Calculations on O7 Sr2 Ta2 (Cmcm) with hybrid DFT (HSE06) yield a calculated band gap of 4.46 eV. Experiment gives O7 Sr2 Ta2 (Cmcm) a band gap of 4.6 eV (powder).
Calculations on Mo1 N1 Ti1 (P4/nmm) with hybrid DFT (HSE06) yield a calculated band gap of 0.00 eV.
With hybrid DFT (HSE06), we obtain for Br6 H2 Mn1 (C2/c) a calculated band gap of 0.78 eV.
With hybrid DFT (HSE06), we obtain for Cs1 F5 Pd1 Zn1 (Imma) a calculated band gap of 2.92 eV.
With r2SCAN+rVV10, we obtain for Ba2TiS4 (P21/m) a calculated band gap of 2.63 eV.
With hybrid DFT (HSE06), we obtain for MgSO3·6H2O (R3) a calculated band gap of 6.58 eV.
With hybrid DFT (HSE06), we obtain for Br4 Mn1 Tl1 (P-1) a calculated band gap of 0.92 eV.
With DFT (r2SCAN), we obtain for Al11 La1 Rh1 (C2/m) a calculated band gap of 0.00 eV.
With hybrid DFT (HSE06), we obtain for SrSnGe (P63/mmc) a calculated band gap of 0.00 eV.
Calculations on Cs1 F6 Tl2 Y1 (R-3) with DFT (r2SCAN) yield a calculated band gap of 4.93 eV.
With hybrid DFT (HSE06), we obtain for Au1 Cl6 Cs2 I1 (I4/mmm) a calculated band gap of 0.74 eV.
Calculations on C3 O9 Y2 (I213) with GW (G0W0 from r2SCAN) yield a calculated band gap of 9.07 eV.
Calculations on As2 P3 Sb1 Sc6 (C2/m) with hybrid DFT (HSE06) yield a calculated band gap of 0.00 eV.
Calculations on AgVO(AsO4) (P21/c) with hybrid DFT (HSE06) yield a calculated band gap of 2.92 eV.
Calculations on Ag1 F6 In1 K2 (R-3) with hybrid DFT (HSE06) yield a calculated band gap of 3.96 eV.
With hybrid DFT (HSE06), we obtain for Cu2AsSeS2 (Cmc21) a calculated band gap of 0.00 eV.
Calculations on La4CrOS6 (Cm) with hybrid DFT (HSE06) yield a calculated band gap of 1.89 eV.
Calculations on KMgP (P4/nmm) with GW (G0W0 from r2SCAN) yield a calculated band gap of 2.93 eV.
Calculations on cubic BaSnO3 (Pm-3m) with hybrid DFT (HSE06) yield a calculated band gap of 2.51 eV. In the lab, it shows a band gap of 2.95 eV (cubic perovskite, single crystal, optical transmission).
Calculations on Zr2AuGa2 (P4/mbm) with DFT (r2SCAN) yield a calculated band gap of 0.00 eV.
Calculations on F2 Mn1 Se1 Tl1 (P4/mmm) with hybrid DFT (HSE06) yield a calculated band gap of 0.00 eV.
Calculations on Cl8 In1 Sn2 Tl1 (P-1) with r2SCAN+rVV10 yield a calculated band gap of 2.86 eV.
Calculations on Mg1 Pd4 Sb1 (Cmmm) with DFT (r2SCAN) yield a calculated band gap of 0.00 eV.
Calculations on Br2 Ca1 Cu1 O2 Sr1 (I4mm) with hybrid DFT (HSE06) yield a calculated band gap of 2.86 eV.